First-principles data

TmPO4 (space group I4_1/amd)
functional: optB88-vdW
remark: 4f levels left out
calculated energy band gap: 6.07 eV

chalcopyrite FeAgSe2 (space group I-42d)
functional: GGA-PBEsol
calculated energy band gap: 0.00 eV
lab value: band gap 0.23 eV (chalcopyrite)

Bi2CdS4 (bismuth cadmium sulfide) (space group C2/m), on the r2SCAN+rVV10 structure
functional: G0W0 from r2SCAN
calculated energy band gap: 2.02 eV

bismuthinite (Bi2S3) (space group Pnma), on the r2SCAN+rVV10 structure
functional: G0W0 from r2SCAN
calculated energy band gap: 1.98 eV
lab value: band gap 1.3 eV (orthorhombic)

Na2Ti2As2O (space group I4/mmm)
functional: r2SCAN0
calculated energy band gap: 0.00 eV

rock-salt CsH (space group Fm-3m)
functional: PBE0
calculated energy band gap: 3.97 eV
lab value: band gap 4.4 eV (at zero pressure)

K2ReH9 (potassium rhenium hydride) (space group P-62m), on the r2SCAN structure
functional: HSE06
calculated energy band gap: 6.45 eV

BaLa2In2S7 (barium lanthanum indium sulfide) (space group Pbam), on the r2SCAN structure
functional: G0W0 from r2SCAN, plus r2SCAN's shift by spin-orbit coupling
calculated energy band gap: 2.59 eV

RbPb2Br5 (rubidium lead bromide) (space group I4/mcm), on the r2SCAN+rVV10 structure
functional: DD-r2SCANH with spin-orbit coupling
calculated energy band gap: 3.97 eV
lab value: optical gap 3.36 eV (tetragonal (NH4)Pb2Br5 type, powder, 300 K, diffuse reflectance UV-Vis)

zircon VLuO4, on the r2SCAN structure
functional: CAM-B3LYP
calculated energy band gap: 7.61 eV
lab value: band gap 3.79 eV (normal-incidence reflectance maximum)

EuVO4 (space group I41/amd)
functional: BEEF-vdW
calculated energy band gap: 0.00 eV

orthopyroxene-type MnGeO3
functional: BEEF-vdW
calculated energy band gap: 0.75 eV